DFT (PBEsol) run on ordered Cd0.5Hg0.5S0.5Se0.5 (space group P3m1), Sb-for-Se substitution (Sb_Se), substituted fraction x = 1/9 (remark: doubtful) finished: total magnetization of the cell = 0.498 Bohr magnetons, max. atomic spin moment ms = 0.067 Bohr magnetons
DFT (r2SCAN) run on ZrSiO4(100) surface (space group I-4m2), 5.6 Å thick finished: VBM depth below vacuum = 6.12 eV
DFT (r2SCAN) run on La2Zr2O7 pyrochlore finished: unit-cell edge length a = 10.81 Å, mass per unit volume = 6.015 g cm⁻³, mean nearest-neighbor separation = 2.170 Å, average distance between La and its 8 nearest neighbours = 2.564 Å [measured: a = 10.795 Å (powder XRD at ambient conditions), density 6.0941 g/cm³ (pyrochlore, ceramic, theoretical density from XRD cell, X-ray lattice parameter)]
DFT (PBEsol) run on PdNi3(110) surface (space group Pmmm), 6.2 Å thick finished: γ_surf = 2.01 J/m2
HSE06@PBE run on LaY3Al4O12 (space group Im-3m) finished: calculated band gap = 4.77 eV
HSE06@PBE run on ordered Ge0.5Si0.5O2 (space group P-421m), neutral Ge-on-Si antisite (Ge_Si), 24 atoms per supercell finished: calculated max. energy gap near EF = 4.896 eV, calculated energy gap between occupied and unoccupied states = 4.896 eV
DFT (r2SCAN) run on LiMg14Zr (space group Amm2), neutral Mg vacancy (V_Mg) (site 1 of 7), 32 atoms per supercell, pure elements as reference finished: formation enthalpy = 0.89 eV
TPSS run on NaCrSe2 (space group R-3m), vanadium-for-Cr substitution, substituted fraction x = 1/7 finished: total magnetization of the cell = 20 Bohr magnetons, max. atomic spin moment ms = 3.045 Bohr magnetons
PBE0@PBE run on beta-Ge3N4(0001) surface, 4.7 Å thick finished: electron affinity = 5.34 eV
hybrid DFT (HSE06) run on HfTi3O8 (space group P2) finished: calculated max. energy gap near EF = 4.203 eV, calculated energy gap between occupied and unoccupied states = 4.203 eV
DFT (PBE) run on Ta6C2N (space group P312), neutral C vacancy (V_C) (site 1 of 2), 27 atoms per supercell, pure elements as reference (remark: doubtful: it includes the strain energy of another functional's geometry) finished: formation enthalpy = 2.51 eV
DFT (PBEsol) run on WAl12 (space group Im-3), neutral Al vacancy (V_Al), 26-atom host supercell, Al-rich regime finished: formation enthalpy = 1.82 eV
AM05 run on MgB2TiO6 (space group R-3), In substituting for Mg, 1 in 4 finished: total magnetization of the cell = 1 Bohr magnetons, max. atomic spin moment ms = 0.268 Bohr magnetons
WC run on layered hexagonal AlN (space group P63/mmc), O-for-N substitution (O_N), substituted fraction x = 1/24 (remark: doubtful) finished: total magnetization of the cell = 0.000 Bohr magnetons, max. atomic spin moment ms = 0.000 Bohr magnetons
DFT (PBEsol) run on ScInN2 (space group P3m1), (11-20) surface, 3.5 Å film finished: electron affinity = 2.97 eV
DFT (PBE) run on ScAg2 (space group I4/mmm), (110) surface, 5.0 Å film finished: γ_surf = 1.02 J/m2
optB86b-vdW run on ordered PdGe0.5Si0.5(010) surface (space group Pmc21), 18.8 Å thick finished: work function Φ = 4.56 eV
EAM (force field) run on WMo5(100) surface (space group C2/m), 7.7 Å thick finished: γ_surf = 2.55 J/m2
r²SCAN+SOC run on ZrScHg6 (space group P-6m2), neutral Sc-on-Hg antisite (site 1 of 2), 24-atom cell finished: mean density of states in a window of roughly ±0.4 eV centred on EF = 0.569 states/eV per atom
DFT (PBE) run on BiSbSe2Te, neutral Sb vacancy (V_Sb) in a sheet, 20 atoms per supercell finished: calculated max. energy gap near EF = 0.680 eV, calculated energy gap between occupied and unoccupied states = 0.000 eV
DFT (r2SCAN) run on TaMoN (space group P4/nmm) finished: unit-cell edge length a = 3.081 Å, unit cell dimension c = 7.829 Å [measured: a = 3.081, c = 7.8 Å (Z phase, filled θ-CuTi type)]
MACE-MPA-0 (machine-learned potential) run on Al3PAsSb (space group P3m1), neutral Al-on-Sb antisite, 24-atom cell, from the pure elements finished: formation enthalpy = 1.47 eV
r²SCAN+D4 run on LaP3O9 (space group C2221), N-for-O substitution (N_O) (site 4 of 5), substituted fraction x = 1/18 (remark: doubtful: differences from other cells or methods may come from unequal k-meshes, smearings or other settings) finished: max. atomic spin moment ms = 0.577 Bohr magnetons
DFT (PBEsol) run on ZrSnSe4 (space group Imma), neutral Se vacancy (V_Se) (next to 2 Sn and 1 Zr), 24 atoms per supercell, pure elements as reference (remark: doubtful: it includes the strain energy of another functional's geometry) finished: formation enthalpy = 0.58 eV
WC run on CdSe, (110)-oriented film, thickness: approx. 9 Å finished: VBM depth below vacuum = 5.70 eV
r²SCAN+D4 run on SrH2(111) surface (space group Fm-3m), 16.9 Å thick finished: electron affinity = 2.61 eV
DFT (r2SCAN) run on Ba2ZrRuO6 (space group P4/mmm), Cs-for-Ba substitution (Cs_Ba), substituted fraction x = 1/8 finished: substitutional energy = 3.92 eV
hybrid DFT (HSE06) run on GeBi2Te4 (space group R3m), two-dimensional structure, number of layers: 1 (remark: doubtful: the step to a band edge, which was taken from another method's bands, may not hold here) finished: electron affinity = 4.85 eV
PBE+D3 run on hexagonal close-packed Zn finished: volume = 14.6 A^3/atom [measured: volume 15.21 Å³/atom (diffraction)]
DFT (r2SCAN) run on In2AlSb3(100) surface (space group I-4m2), 4.6 Å thick finished: electron affinity = 3.75 eV
PBEsol+D3(BJ) run on ordered Ge0.5Sn0.25Si0.25O2 (space group P1), neutral O vacancy (V_O) (site 2 of 8), 36 atoms per supercell finished: calculated max. energy gap near EF = 3.318 eV, calculated energy gap between occupied and unoccupied states = 3.318 eV
PBE0@PBE run on monoclinic Ga2O3(100) surface, 17.9 Å thick finished: calculated band gap = 4.73 eV [measured: bulk Ga2O3 (β, C2/m): optical gap 4.7 eV (single crystal, (100) face, UV transmission)]